Computed values

MgSnSiO5 (space group Amm2, No. 38) | SevenNet-0 (machine-learned potential) | V/N 11.6 Å³/atom
RuNiGe2 (space group Pmn21, No. 31), (100) slab, 9.4 Å slab | PBE | workfunction 4.56 eV
InAlAsSb (space group Pmm2, No. 25), Si_{Al} defect, 1 in every 8 substituted | PBEsol | a-axis length 4.341 angstrom | b-axis length 4.320 angstrom | length of lattice vector c 6.091 angstrom | average nearest-neighbor distance at the 4-coordinate dopant site 2.550 angstrom | lattice volume change on a per-atom basis 0.179 %
Au, (111) film, about 7 Å thick | PBEsol | workfunction 5.26 eV
Zn5CdW2N8 (space group P1, No. 1) | LDA (remark: doubtful: it includes the strain energy of another functional's geometry) | energy relative to the composition-weighted average of Zn3WN4 and Cd3WN4 in their Pmn21 forms 11.34 meV atom⁻¹
FeCo2Ni (space group P4/mmm, No. 123), Au_{Ni} defect, dopant: Au, 12.5% | PBEsol | near-Fermi-level density of states (DOS, window half-width ≈ 0.4 eV) 0.959 states/eV per atom | spin polarization P close to the Fermi level -45.47 % | total spin moment per cell 50.29 Bohr magnetons | maximum site-projected spin moment 2.619 Bohr magnetons
corundum-type In2O3 (space group R-3c), (0001) surface, 9.7 Å film | HSE06 | IP 7.57 eV [experimental value: In2O3 (Ia-3): ionisation energy 8.15 eV]
Li3Ga2AlO6 (space group C2/m, No. 12), (100) slab, 12.9 Å slab | LDA | electron affinity χ 3.33 eV
Zn7CdS4Se3Te (space group Pm, No. 6) | PET-OMAD-S (machine-learned potential) | ΔE_f -0.66 eV atom⁻¹
CdHg2SeTe2 (space group P3m1, No. 156), (11-20) slab, 4.6 Å slab | r²SCAN+rVV10 (remark: doubtful: it includes the strain energy of another functional's geometry) | surface energy per unit area 0.25 J m-2
monoclinic AlNbO4, (001) slab, 18.5 Å slab | PBE (remark: doubtful: it includes the strain energy of another functional's geometry) | surface energy per unit area 0.57 J m-2
TiO2(B) (space group C2/m, No. 12) | PBE+U | calculated minimum direct energy gap 3.419 eV [experimental value: TiO2 (anatase, I41/amd): smallest direct gap 3.98 eV (experiment quoted from earlier work)]
Al4P2AsSb (space group R3m) | r2SCAN | a-axis length 4.026 angstrom | length of lattice vector c 39.60 angstrom
orthorhombic SnSe (space group Pnma, No. 62), 2D sheet, 2 layers thick | PBE | IP 4.55 eV [experimental value: SnSe (orthorhombic (GeS-type, Pnma)): ionisation energy 4.92 eV ((100) face, XPS secondary cut-off)]
SnSi2Ge3 (space group P3m1, No. 156) | MACE-MPA-0 (machine-learned potential) | arithmetic mean of the Voigt and Reuss shear moduli 29.99 GPa | E_VRH 78.04 GPa | C11 107.3 GPa | C12 44.18 GPa | C13 42.29 GPa | C33 117.4 GPa
Bi2P2Te2S (space group P2/m) | AM05 | ΔE_f 0.11 eV atom⁻¹